Calculations on AlGaO3 (R3c, no. 161) with RPBE+D3 yield a calculated bandgap of 3.6 eV. Experiment gives AlGaO3 (alloy, R-3c) a band gap of 6.45 eV (film, XPS energy-loss onset).
With PBE, we obtain for a free-standing 2D crystal of ordered W0.75Mo0.25Te1.75Se0.25 (Pm, no. 6) (2 layers) a density of electronic states g(E) within roughly 0.2 eV on either side of the Fermi level of 0.252 states/eV per atom.
Calculations on Ag3LiS2 (Ibam) with PBEsol yield a cell volume per atom of 21 A^3/atom.
Calculations on the point defect Cd_In in delafossite InCuO2 (1 in 7) with PBEsol yield an energy of substitution of 1.8 eV.
Calculations on the neutral point defect V_Ta (site 1 of 2) in Ta3Hf2C5 (C2/m, no. 12) (30-atom cell, from the pure elements) with PBE (remark: doubtful: it includes the strain energy of another functional's geometry) yield a defect formation energy of 6.9 eV.
With PBE, we obtain for NaBiO2 (I41/amd) a calculated bandgap of 1.1 eV.
Calculations on a thin (11-20)-oriented layer of TaN (about 7 Å thick, with Mo for the outermost Ta) with PBE yield a density of electronic states g(E) within roughly 0.2 eV on either side of the Fermi level of 0.663 states/eV per atom and a largest local spin magnetic moment μ_spin of 0.008 μ_B.
With MACE-MPA-0 (machine-learned potential), we obtain for the (001) cubic GaMo4S8 surface (4.8 Å film) a surface energy γ of 0.5 J m⁻².
Calculations on Ga7As2P2Sb3 (P1, no. 1) with PBE yield a polycrystalline longitudinal sound velocity of 4.603 km s⁻¹, a polycrystalline shear wave velocity of 2.720 km s⁻¹ and an elastic-constant Debye temperature T_D of 305.8 K.
With PBEsol, we obtain for the (11-20) surface of HgZnSe2 (P3m1) (8.3 Å film) a ⟨d_NN⟩ of 2.456 angstrom, a height difference between the highest and lowest nuclei in the film of 6.962 angstrom and a minimum nearest-neighbour distance of 2.379 angstrom.
Calculations on a free-standing 2D crystal of ordered Sn0.5Ge0.5S0.5Se1.5 (Cm, no. 8) (1 layer) with r2SCAN+D3(BJ) (remark: doubtful) yield an ionization potential (IP) of 6.2 eV.
Calculations on a thin (110)-oriented layer of AuHf2 (about 9 Å thick) with optB88-vdW yield a WF of 3.6 eV.
With MACE-MPA-0 (machine-learned potential), we obtain for the (100) NiPdSi2 surface (P2_1, no. 4) (13.5 Å film) a surface energy γ of 1.1 J m⁻².
Calculations on SnZnAg2O4 (C2/m, no. 12) with MACE-MPA-0 (machine-learned potential) yield a cell volume per atom of 14 A^3/atom.
With PET-MAD-S 1.6 (machine-learned potential), we obtain for Sn2GeSeTe2 (Cm, no. 8) a heat of formation of -0.2 eV/atom.
With SCAN, we obtain for the (010) ordered Sn0.5Ge0.5O2 surface (P2_1/c, no. 14) (9.3 Å film) an electron affinity of 6.3 eV.